Simulation summary

Q: What does r²SCAN give for rhombohedral Pd6LiB (R-3, #148)?
A: The volume is 14.0 Å³/atom.

Q: What does r²SCAN give for Pa2MnSi5 (Amm2)?
A: The volume is 16.8 Å³/atom.

Task: estimate the r²SCAN result for tetragonal Cr2LuSi2 (I4/mmm, #139) (nonmagnetic calculation).
Answer: volume 15.0 Å³/atom

Q: What does r²SCAN give for hexagonal Al3Zr4 (P6/mmm, #191) (nonmagnetic calculation)?
A: The volume is 19.8 Å³/atom.

Q: What does HSEsol give for BaCu2ThTe4 (Cm)?
A: The volume is 31.5 Å³/atom.

Task: estimate the PBE result for orthorhombic barium metatantalate (Pbam, #55).
Answer: volume 14.2 Å³/atom

Q: What does r2SCAN+rVV10 give for trigonal PuTl2Br6 (P-31m, #162)?
A: The volume is 38.3 Å³/atom.

Task: estimate the r²SCAN result for cubic MnCaH3 (Pm-3m, #221).
Answer: volume 9.8 Å³/atom

Experimentally, RbFeO2 (Pbca) has a volume of 16.86 Å³/atom (298 K, diffraction).
Q: What does r2SCAN+U give for orthorhombic rubidium ferrite (Pna2_1, #33)?
A: The volume is 17.1 Å³/atom.

Q: What does r²SCAN give for GdY2H4 (R-3m)?
A: The volume is 15.0 Å³/atom.

In experiments on HgV2O6 (Pbca), the volume is 11.81 Å³/atom (diffraction).
Task: estimate the PBE result for HgV2O6 (I41).
Answer: volume 56.6 Å³/atom

Q: What does r²SCAN give for orthorhombic CdSi2Te (P222_1, #17)?
A: The volume is 26.9 Å³/atom.